Task: estimate the HSE06@PBE result for the neutral Ga_Al defect (site 1 of 2) in Al₅GaP₆ (P31m, #157) (periodic cell with 36 atoms).
Answer: calculated widest gap in the density of states around E_F 2.562 eV and calculated E_gap (HOMO-LUMO) 2.562 eV

Experimentally, undoped Ag3AsO4 (P-43n) has a band gap of 1.55 eV (powder, diffuse reflectance).
Q: What does HSE06 give for the neutral Agᵢ defect in silver arsenate (P1̄, #2) (periodic cell with 32 atoms)?
A: The calculated widest gap in the density of states around E_F is 0.741 eV and the calculated E_gap (HOMO-LUMO) is 0.000 eV.

Q: What does DD-r²SCANH+SOC give for the Pt_Hg defect in HgCu₂SiS₄ (Pmn2₁, #31) (1 out of 4)?
A: The calculated widest gap in the density of states around E_F is 0.684 eV and the calculated E_gap (HOMO-LUMO) is 0.578 eV.

Measurements on undoped ZnCu2SiTe4 (stannite, I-42m) find a band gap of 1.47 eV (300 K, direct).
Q: What does sX-LDA give for the Br_Te defect in stannite ZnCu₂SiTe₄ (I4̄2m, #121) (1 out of 16)?
A: The calculated widest gap in the density of states around E_F is 0.478 eV, the calculated E_gap (HOMO-LUMO) is 0.478 eV, the net magnetic moment of the simulation cell (spin only) is 1 Bohr magnetons and the largest atomic spin magnetic moment is 0.198 Bohr magnetons.